Calculated properties

According to DFT (LDA), LiNa$_{7}$O$_{4}$ (Imm2, No. 44) (remark: doubtful: it includes the strain energy of another functional's geometry) has a mixing energy relative to Li$_{2}$O and Na$_{2}$O in the P42/mnm structure of 21.41 meV/atom. At the DFT-PBEsol level, LaSr$_{2}$NaS$_{4}$ (P2/m, No. 10) (remark: without LO-TO splitting) shows a highest Γ-point phonon frequency of 271 cm^-1. At the vdW-DF3-opt2 level, GaCuSTe (P-3m1, No. 164) shows a volume per atom of 22.7 Å³ per atom. In the lab, unstrained CuAlO2 (R-3m) shows a volume of 10.04 Å³/atom (diffraction). According to DFT-r2SCAN, delafossite cuprous aluminate (R-3m, No. 166) (biaxial ε$_{∥}$ = +3%, (10-10) plane) has a volume per atom of 10.3 Å³ per atom. At the HSE12s level, SnTi$_{2}$N (P6$_{3}$/mmc, No. 194) shows a volume per atom of 14.2 Å³ per atom. According to DFT-PBEsol, V$_{5}$Ge (Cmmm, No. 65) has a bulk resistivity at room temperature of 52.0 μΩ cm. According to HSEsol, PbCoRuO$_{6}$ (P312, No. 149) (pressurized to 6 GPa) has a maximum site-projected spin moment of 1.729 μB. At the DFT-r2SCAN level, Mg3IrGa3Ge2 (P-62m) shows a computed energy gap of 0.00 eV. At the DFT-HSE06 level, Cd$_{2}$Pb$_{2}$S$_{3}$Te (Pm, No. 6) shows a computed energy gap of 1.73 eV. At the SOGGA level, Sn$_{2}$Nb$_{3}$S$_{5}$Se$_{5}$ (P3m1, No. 156) shows a DOS within ~0.4 eV of E$_{F}$ of 0.402 states/eV per atom. According to DFT-r2SCAN, GaBNSb (P3m1, No. 156) (biaxial ε$_{∥}$ = +1.2%, (0001) plane) has a bulk resistivity at room temperature of 46.4 μΩ cm. According to SevenNet-l3i5 (machine-learned potential), InY$_{2}$N (R-3m, No. 166) has an E$_{form}$ of -1.09 eV/atom. According to MACE-MPA-0 (machine-learned potential), BiAuOSe (Cmme, No. 67) has a volume per atom of 20.2 Å³ per atom. According to DFT-PBEsol, Mg3Zn3S2Se4 (Cm) (-1% uniaxial strain along [010]) has a min. optical phonon freq. at Γ (imag. as negative) of 49.00 cm^-1. According to vdW-DF2, RuLaSi$_{3}$ (I4mm, No. 107) has an E$_{form}$ of -0.46 eV/atom. According to PET-OMAD-S (machine-learned potential), Rb2BrI (R-3m) has a volume per atom of 44.1 Å³ per atom. According to DFT-HSE06, SnCd$_{2}$GeN$_{4}$ (I-4, No. 82) has a computed minimum direct band gap of 1.275 eV, a hole effective mass (harmonic mean over directions) of 0.319 mₑ, a G$_{H}$ of 65.08 GPa, a Young's modulus (Voigt–Reuss–Hill average) of 170.5 GPa, an elastic stiffness coefficient c$_{11}$ of 212.2 GPa and an elastic stiffness coefficient c$_{12}$ of 117.3 GPa. At the GFN1-xTB (tight binding) level, GeSi$_{10}$C (P3m1, No. 156) (biaxial ε$_{∥}$ = -0.75%, (11-20) plane) shows a min. optical phonon freq. at Γ (imag. as negative) of 39.08 cm^-1. According to DFT-PBEsol, AgBaSiGe$_{2}$ (I4mm, No. 107) has a ρ$_{ph}$(300 K) in the ab plane of 11.83 μΩ cm, a phonon contribution to the c-axis resistivity at 300 K of 72.53 μΩ cm, an electron-phonon coupling strength λ of 0.337 and an electron mean free path at 300 K of 12.03 nm. According to DFT-PBEsol, K$_{4}$ICl$_{7}$ (P1, No. 1) (remark: doubtful) has an a of 6.432 angstrom and a b of 6.437 angstrom. According to PET-MAD-S 1.6 (machine-learned potential), PtAg$_{3}$ (I4/mmm, No. 139) has an E$_{form}$ of 0.00 eV/atom. According to DFT-r2SCAN, L11 PtCu (R-3m) (at 9 GPa) has a min. optical phonon freq. at Γ (imag. as negative) of 121.7 cm^-1. As measured, BaCO3 (Pnma) has a volume of 15.23 Å³/atom (298 K, diffraction). At the r2SCAN+D3(BJ) level, BaCO$_{3}$ (barium carbonate) (C2/m, No. 12) shows a volume per atom of 15.5 Å³ per atom. At the SCAN+rVV10 level, BiSF (P6$_{3}$mc, No. 186) shows a computed minimum direct band gap of 2.071 eV.